Cr2F5 (space group C2/m); r2SCAN+U; energy of formation -2.85 eV per atom
tetragonal barium manganese phosphide (BaMn2P2) (space group I4/mmm), transition: Néel; r2SCAN fit to orders, Monte Carlo; Néel temperature by the fit to orders 611 K [experiment: Néel temperature 795 K (by magnetic susceptibility, on a single crystal)]
Ag2ReI6 (space group P-62m); r2SCAN+rVV10; density 6.67 g/cm³; energy above competing phases 56 meV/atom; cohesive energy 2.66 eV/atom
orthorhombic PbIBr (space group Pnma); rev-vdW-DF2; energy of formation -0.78 eV per atom
tetragonal MgNi8 intermetallic (space group I4/mmm); r2SCAN meta-GGA; largest atomic moment 0.68 μB; magnetisation 0.55 T; size of the spin polarisation at Fermi level 69 %; lead of parallel spins over the best other order 48 meV per magnetic atom
tetragonal Li2YBS4 (space group I-42m); r2SCAN meta-GGA; computed band gap 1.83 eV
ZnMoO4 (space group P-43m); r2SCAN+D4; density 4.82 g/cm³; energy above competing phases 73 meV/atom [experiment: ZnMoO4 (P-1): density 4.34 g/cm³]
tetragonal barium iron oxide (BaFeO2) (space group P4/mmm); r2SCAN meta-GGA; energy of formation -2.14 eV per atom
tetragonal Li2Mn2OS2 (space group I4/mmm); r2SCAN+rVV10; density 3.24 g/cm³; energy above competing phases 77 meV/atom; cohesive energy 4.18 eV/atom
tetragonal lutetium hafnium osmium silicide (Lu2HfOs5Si2) (space group P4/mbm), spin-unpolarized; DFT (PBE); density 15.38 g/cm³; cohesive energy 7.07 eV/atom; states at Fermi level 0.66 per eV per atom
monoclinic Bi2NBr2F (space group Pm); HSE06 hybrid DFT; computed band gap 2.44 eV
tetragonal perovskite RbCdCl3; r2SCAN meta-GGA; density 3.62 g/cm³; energy above competing phases 11 meV/atom; cohesive energy 2.90 eV/atom